{"compound": "alpha-CsCl (110) surface", "system": "17.2 Å slab", "method": "PBE", "remark": "doubtful", "calculated lowest direct bandgap [eV]": 4.759, "measured": "bulk CsCl (Pm-3m): band gap 8.0 eV"}
{"compound": "zincblende InP (110) surface", "system": "14.5 Å slab", "method": "PBE+D4", "calculated lowest direct bandgap [eV]": 1.082, "measured": "bulk InP (sphalerite, F-43m): band gap 1.35 eV (at Γ)"}
{"compound": "RbO (100) surface", "space_group": "Immm", "system": "10.4 Å slab", "method": "PBEsol", "calculated lowest direct bandgap [eV]": 1.001}
{"compound": "Cd3Se2Te (11-20) surface", "space_group": "P3m1", "system": "8.8 Å slab", "method": "TPSS", "calculated lowest direct bandgap [eV]": 1.526}
{"compound": "ScAlO3 perovskite", "method": "PBE", "calculated lowest direct bandgap [eV]": 4.733}
{"compound": "sinoite (Si2N2O)", "system": "(010) surface, 8.2 Å slab", "method": "r2SCAN+D3(BJ)", "calculated lowest direct bandgap [eV]": 3.660}
{"compound": "CdV2O6", "space_group": "C2/m", "method": "SCAN", "calculated lowest direct bandgap [eV]": 2.836}
{"compound": "zircon-type BiVO4 (110) surface", "system": "5.2 Å slab", "method": "HSE06", "calculated lowest direct bandgap [eV]": 4.654}
{"compound": "Ba3GaN3 (0001) surface", "space_group": "P6_3/m", "system": "5.7 Å slab", "method": "PBEsol", "calculated lowest direct bandgap [eV]": 0.894}
{"compound": "WMoS3Se", "space_group": "Cm", "system": "two-dimensional structure, thickness 1 layer", "method": "LDA", "calculated lowest direct bandgap [eV]": 1.693}
{"compound": "BN (110) surface", "space_group": "F-43m", "system": "5.1 Å slab", "method": "HSE06@PBE", "calculated lowest direct bandgap [eV]": 4.936, "measured": "BN (hexagonal layered, P63/mmc): smallest direct gap 6.36 eV (film, 300 K, photocurrent excitation spectroscopy)"}
{"compound": "Sn4SSe7", "space_group": "Pm", "method": "PBE+D3", "calculated lowest direct bandgap [eV]": 0.549}
{"compound": "WTeS", "space_group": "C2/m", "method": "PBE", "calculated lowest direct bandgap [eV]": 1.105}
{"compound": "Na2H6SnO6", "space_group": "R-3", "system": "two-dimensional structure, 2-layer", "method": "PBE0@PBE", "calculated lowest direct bandgap [eV]": 6.213}
{"compound": "WSSe", "space_group": "P-3m1", "system": "sheet, 2 layers", "method": "GLLB-SC", "calculated lowest direct bandgap [eV]": 2.203, "measured": "WSSe (alloy, P63/mmc): optical gap 1.77 eV (1 layer, micro-photoluminescence peak)"}
{"compound": "Sc2GaN3 (001) surface", "space_group": "I4/mmm", "system": "6.6 Å slab", "method": "PW91", "calculated lowest direct bandgap [eV]": 0.968}